According to r²SCAN, Mg₄Pt₃AuGa₂ (#5) has a volume of 17.7 Å³/atom.
According to r²SCAN, RhCuTe₄ (#10) (+1.6% uniaxial strain parallel to [100]) has a volume of 26.1 Å³/atom.
At the r2SCAN+rVV10 level, Pb5S4Te (R-3m) (+2% biaxial strain in the (11-20) plane) shows a volume of 28.3 Å³/atom.
At the DFT-LDA level, ordered In₀.₅Ga₀.₅Te (#156) (+2.4% equibiaxial strain in (0001)) shows a volume of 32.5 Å³/atom.
At the GGA-PBEsol level, RhCu₄Al₃ (#156) shows a volume of 13.1 Å³/atom.
At the HSE level, TaNbWZn (#139) shows a volume of 16.5 Å³/atom.
At the r²SCAN level, Rh₆CuNiAl₄ (#139) shows a volume of 13.0 Å³/atom.
According to GGA-PBEsol, PtPdNi₂Si₂ (#99) has a volume of 12.5 Å³/atom.
At the r2SCAN+D3(BJ)+SOC level, Zr₂Ti₃VO₂ (#44) (-1.2% uniaxial strain parallel to [010]) shows a volume of 14.0 Å³/atom.
As measured, GaSe (P63/mmc) has a volume of 24.13 Å³/atom (diffraction). According to PET-OMAD-S+D3(BJ) (machine-learned potential), gamma-gallium selenide has a volume of 22.9 Å³/atom.
According to DFT-LDA, GeSiO₃ (#148) (remark: doubtful: it relaxed to a cell whose proportions differ from the given one's by over 8%) has a volume of 11.5 Å³/atom.
At the AM05 level, Mg₃Pt₂Au (#123) (+1.5% equibiaxial strain in (110)) shows a volume of 16.2 Å³/atom.